crystal  symmetry  case  theory  remark  result  experiment
Mn2FeGe  Ama2  -3% uniaxial strain along [001]  GGA-PBE  -  density of states within about 0.2 eV of the Fermi energy 0.760 states/eV per atom; spin polarization near the Fermi level 10.27 %; largest local spin magnetic moment μ_spin 1.721 Bohr magnetons; total energy per atom referenced to zero strain 9.315 meV atom⁻¹; applied uniaxial stress (σ > 0 for tension) -8.756 GPa  -
MoSSe  P-6m2  +4.5% shear strain between [1-100] and [0001]  GFN1-xTB (tight binding)  doubtful: it relaxed to a cell whose proportions differ from the given one's by over 8%  calculated minimum direct band gap 0.570 eV  -
MoHfSe3Te  P3m1  (0001) biaxial strain, ε = +1%  DFT-LDA  -  density of states within about 0.2 eV of the Fermi energy 0.352 states/eV per atom  -
GeBi4Te7  P-3m1  -2.25% uniaxial strain along [1-100]  rVV10  -  length of lattice vector a 4.390 Å; lattice parameter c 24.46 Å; mass per unit volume 7.226 g/cm³; mean NN distance 3.103 Å; shortest Te–neighbor distance in the first coordination shell 3.051 Å; longest Te bond length in the first coordination shell 3.323 Å  unstrained GeBi4Te7 (P-3m1): a = 4.348, c = 23.92 Å; unstrained GeBi4Te7 (hexagonal, P-3m1): density = 7.61 g/cm³
ScLuTa2O8  Imm2  -  GGA-PBE  -  harmonic mean of the directional hole effective masses 2.250 m_0  -
Ba2TiSnO6  Fm-3m  -2.4% biaxial strain in the (001) plane  GGA-PBEsol  -  static dielectric constant ε_0 31.4  -
Pt3Nb  Pm-3m  -  GGA-PBEsol  without LO-TO splitting  top zone-centre optical mode 171 cm⁻¹  -
Nb6TaN7  R-3m  -  vdW-DF-C09  doubtful: it includes the strain energy of another functional's geometry  ΔH_f -1.44 eV per atom  -
WMoS2Se2  P-6m2  -  DFT-LDA  -  calculated bandgap 0.76 eV  WMoS2Se2 (alloy, P63/mmc): optical gap = 1.74 eV (nanostructure, UV-Vis absorbance)
CuW  R-3m  -  GGA-PBEsol  -  mass per unit volume 14.80 g/cm³; mean NN distance 2.676 Å; length of lattice vector a 2.676 Å; lattice parameter c 13.43 Å; average distance from the Cu site to its 12 nearest neighbors 2.698 Å  -
L21 InCu2Lu  -  -  GGA-PBE  -  density of states within about 0.2 eV of the Fermi energy 0.351 states/eV per atom; average electron speed at the Fermi level 7.175 10⁵ m/s  -
YFeGe3  Cmmm  -  GGA-PBE  -  length of lattice vector a 4.170 Å; b lattice parameter 21.55 Å; lattice parameter c 4.139 Å  -
ScGeSe2I  I-4m2  (001) biaxial strain, ε = -1.6%  SevenNet-l3i5 (machine-learned potential)  -  atomic volume 30.7 A^3/atom  -
Al2CuIr  P4/mmm  (100) biaxial strain, ε = -1%  r2SCAN meta-GGA  -  density of states within about 0.2 eV of the Fermi energy 0.272 states/eV per atom  -
Hg2AsCl  P3m1  -  PBE+D3(BJ)  -  ΔH_f -0.11 eV per atom  -
InPdK  F-43m  at a pressure of 1.5 GPa  GGA-PBEsol  -  atomic volume 26.0 A^3/atom  -
AlAsO4  I-4  -  GGA-PBE  doubtful  mean NN distance 1.707 Å  -
CdSnSe2  R-3m  on the lattice of PbSnSe2  GGA-PBE  -  calculated minimum direct band gap 0.445 eV  -
Ge3Hf3N8  P-6  -  PET-OMat-S (machine-learned potential)  -  lowest optical-branch frequency at the BZ center (negative for an imaginary mode) -131.9 cm⁻¹  -
Pt2SiGe  Pmc21  -  GGA-PBE  -  density of states within about 0.2 eV of the Fermi energy 0.246 states/eV per atom  -
GaP  F-43m  in the unit cell of InP  r2SCAN meta-GGA  -  bulk elastic modulus 22 GPa  unstrained GaP (zincblende, F-43m): bulk modulus = 90 GPa (300 K)
Cu4Ni  R-3m  uniaxial strain ∥ [0001]: +2.4%  GGA-PBEsol  doubtful  average transverse strain -0.521 %  -
CaRbBr2I  Pmma  uniaxial strain ∥ [001]: -1.2%  HSE06@PBE  -  calculated bandgap 4.46 eV  -
CrO  P42/mmc  +1.6% biaxial strain in the (001) plane, other dimensions held  r2SCAN meta-GGA  -  largest local spin magnetic moment μ_spin 3.427 Bohr magnetons; total energy per atom referenced to zero strain 4.694 meV atom⁻¹; average in-plane stress (tensile positive) 4.305 GPa  -